First-principles data

[Boltzmann equation in the hybrid HSE06, with Sc's mass set to 91.2] monoclinic ScOF, temperature: 300, grain: 20, mass of: Sc, mass: 91.2: κC/(κP + κC) at room temperature (phonon BTE, HSE06, mass substitution on one element) = 7.34 %, HSE06-BTE ratio of four-phonon to total scattering for heat-conducting modes at room temperature, with the mass of one atomic species altered = 5.7 %, phonon mean free path at 50% cumulative lattice thermal conductivity at room temperature (BTE, HSE06, one element's mass changed) = 13.2 nm, a-axis lattice thermal conductivity at room temperature (BTE, HSE06, atomic mass of one element modified) = 5.00 W/mK, κph,b (300 K, HSE06 BTE, modified mass for one atomic species) = 6.63 W/mK, lattice thermal conductivity along the c axis at room temperature (BTE, HSE06) with the atomic mass of one element altered = 7.96 W/mK
[DFT-r2SCAN] orthorhombic Cs₂ZnBr₄ (Pnma, #62): modulus of elasticity in shear = 5 GPa, E = 14 GPa
[r2SCANh] trigonal MgBe₂N₂ (P3̄m1, #164): calculated band gap = 5.51 eV
[DFT-r2SCAN] hcp Gd (P63/mmc): mass density = 7.71 g/cm³, signed distance to the hull of all other phases (positive above) = 0 meV per atom, cohesive energy Ec = 4.02 eV per atom; vs experiment: density = 7.895 g/cm³ (hexagonal), cohesive energy = 397.5 kJ/mol (atomisation enthalpy)
[DFT-r2SCAN] trigonal CaCu₂S₂ (P3̄m1, #164): magnetization M = 0.00 μ_B/atom
[DD-r2SCANH with spin-orbit coupling] tetragonal NaZn₂InTe₄ (I4̄2m, #121): excess of the smallest direct bandgap over the fundamental bandgap at the DD-r2SCANH level = 0.00 eV
[r2SCAN+rVV10] orthorhombic BaAg₂GeS₄ (I222, #23): cell volume per atom = 23.3 Å^3/atom; vs experiment: BaAg2GeS4 (I-42m): volume = 23.36 Å³/atom (diffraction)
[Boltzmann equation in the hybrid HSE06] trigonal LuSnSbO₆ (P312, #149), temperature: 300: average κL at room temperature (HSE06, BTE) = 13.48 W/mK, LTC in the most thermally resistive direction at room temperature from the phonon Boltzmann equation at the HSE06 level = 11.75 W/mK, κph anisotropy ratio (max/min, 300 K, HSE06-BTE) = 1.22, mean relative phonon linewidth at room temperature (BTE, HSE06) = 0.87 %, proportion of lattice thermal conductivity due to interband phonon tunnelling at room temperature (Boltzmann transport, HSE06) = 1.17 %
[r2SCAN+rVV10] hexagonal Ti₈Nb (P6/mmm, #191): calculated band gap = 0.00 eV
[Boltzmann equation in r2SCAN] AgCuZnSiTe4 (I-4), temperature: 300: direction-averaged lattice contribution to the thermal conductivity at room temperature from Boltzmann transport theory at the r2SCAN level = 3.18 W/mK, worst-direction phonon thermal conductivity kph at room temperature (Boltzmann transport, r2SCAN) = 2.98 W/mK, ratio of largest to smallest principal lattice thermal conductivity at room temperature from the phonon Boltzmann equation at the r²SCAN level = 1.10, mode-averaged phonon linewidth normalized by frequency at room temperature with the r2SCAN meta-GGA = 2.0 %, wave-like tunneling fraction of the lattice thermal conductivity at room temperature from the Boltzmann transport equation with r2SCAN = 2.84 %
[LAK] NaCl-type PbTe: magnetization M = 0.00 μ_B/atom
[Meep, on r2SCAN with the gap of HSE06] Hf2TiO6 (Pbcn): WGP extinction ratio at 193 nm = 27.1 dB, WGP transmission T (λ = 193 nm) = 30 %